DFT results

| Formula | Symmetry | System | Theory | Remark | Result | measured |
|---|---|---|---|---|---|---|
| GeC | #10 | O_i× center, Ge-rich limit, 32-atom supercell | r2SCAN meta-GGA | doubtful: it includes the strain energy of another functional's geometry | E_f -2.09 eV | - |
| Al5P2As3 | C2 | (100) surface, 13.3 Å film | DFT-LDA | - | electron affinity (EA) 4.57 eV | - |
| CaWO4 | I41/a | Au substituting for W, 1 in 8 | r2SCAN+D3(BJ) | - | substitution energy E_sub 14.21 eV | - |
| Zr2Ge | #189 | - | optB86b-vdW | doubtful: it includes the strain energy of another functional's geometry | heat of formation -0.74 eV per atom | - |
| Fe2Co3 | R-3m | (0001) surface, 8.1 Å film | DFT (PBEsol) | - | average nearest-neighbor distance 2.327 Å; vertical distance between the film's topmost and bottommost nuclei 6.918 Å; minimum interatomic distance 2.250 Å | - |
| Mn3NiSe6 | R-3 | - | r2SCAN meta-GGA | doubtful | density of states within about 0.4 eV of the Fermi energy 0.379 states/eV per atom; spin polarisation of the electronic states near the Fermi level 68.48 %; maximum spin magnetic moment on a single atom 3.546 Bohr magnetons | - |
| Ca2FeIrO6 | C2/m | neutral Fe vacancy, 40-atom cell, from the pure elements | r2SCAN meta-GGA | not the ground state; doubtful | E_f 4.61 eV | - |
| RhCo2NiAl4 | R-3m | (10-10) surface, 5.9 Å film | DFT (PBEsol) | - | specific surface energy 2.43 J m-2 | - |
| Mg2ZrTiO6 | #99 | - | r2SCAN meta-GGA | - | calculated largest gap near E_F 3.292 eV; calculated energy of the lowest unoccupied state relative to the highest occupied state 3.292 eV | - |
| CuAgAl2O4 | #10 | - | HSE06 hybrid DFT | - | volume 10.5 Å³/atom | - |
| Zr3Ga5 | #63 | Al_Ga center (site 1 of 3), 1 in every 20 substituted | r2SCAN meta-GGA | - | substitution energy E_sub 0.18 eV | - |
| BaRhF6 | #166 | O_F center, with 16.7% oxygen | WC | - | density of states within about 0.4 eV of the Fermi energy 0.098 states/eV per atom; spin polarisation of the electronic states near the Fermi level -23.16 %; cell spin magnetic moment 2 Bohr magnetons; maximum spin magnetic moment on a single atom 0.891 Bohr magnetons | - |
| Fe3Pt4PdNi4 | #6 | Pt_Ni× center (next to 4 Fe, 2 Ni, 2 Pd and 4 Pt), 24 atoms per supercell | HSE06 hybrid DFT | - | density of states within about 0.4 eV of the Fermi energy 0.285 states/eV per atom; spin polarisation of the electronic states near the Fermi level -27.61 %; cell spin magnetic moment 31.93 Bohr magnetons; maximum spin magnetic moment on a single atom 3.700 Bohr magnetons | - |
| La4Au3Cu | #25 | - | r2SCAN meta-GGA | - | density of states within about 0.4 eV of the Fermi energy 0.800 states/eV per atom | - |
| chalcopyrite AgAlS2 | I-42d | - | DFT-LDA | - | calculated largest gap near E_F 1.727 eV; calculated energy of the lowest unoccupied state relative to the highest occupied state 1.727 eV | band gap 3.13 eV (single crystal, room-temperature gap) |
| In5N2PAs2 | Cm | S substituting for As, 1 in 6 | r2SCAN meta-GGA | - | unit cell dimension a 6.786 Å; cell parameter along the b axis 20.15 Å; lattice parameter c 3.947 Å; mean distance between the dopant and its 4 nearest neighbours 2.620 Å; relative change in mean atomic volume 0.054 % | - |
| Ni3Bi2Se2 | C2/m | neutral Bi vacancy (site 1 of 2), 28-atom cell, from the pure elements | HSE06 hybrid DFT | doubtful: it includes the strain energy of another functional's geometry | E_f 1.09 eV | - |
| Na4C4PN3 | #42 | - | HSE06 hybrid DFT | - | volume 18.5 Å³/atom | - |
| Ga6Al2N5P3 | #6 | V_Ga× center (site 4 of 6), pure-element reservoirs, 32-atom supercell | r2SCAN+rVV10 | doubtful | E_f 3.25 eV | - |
| PbTe | #194 | - | r2SCAN meta-GGA | - | unit cell dimension a 4.548 Å; lattice parameter c 7.920 Å; density 7.837 g/cm³; average nearest-neighbor distance 3.289 Å; mean bond length at the Pb site for 6-fold coordination 3.289 Å | PbTe (Fm-3m): density 8.16 g/cm³ (given as specific gravity) |
| Nb2AgF12 | #2 | two-dimensional crystal, 1L | r2SCAN+D3(BJ) | - | heat of formation -2.88 eV per atom | - |
| Ti6GeSi2(10-10) | #189 | thickness t = 5.9 Å | HSE06 hybrid DFT | - | electron work function 4.00 eV | - |
| Ag5Cu3 | #12 | - | MEAM (force field) | - | volume 14.8 Å³/atom | - |
| C15 NbCr2 | Fd-3m | Ni substituting for Nb, 1 in 8 | HSE06 hybrid DFT | - | density of states within about 0.4 eV of the Fermi energy 0.563 states/eV per atom | - |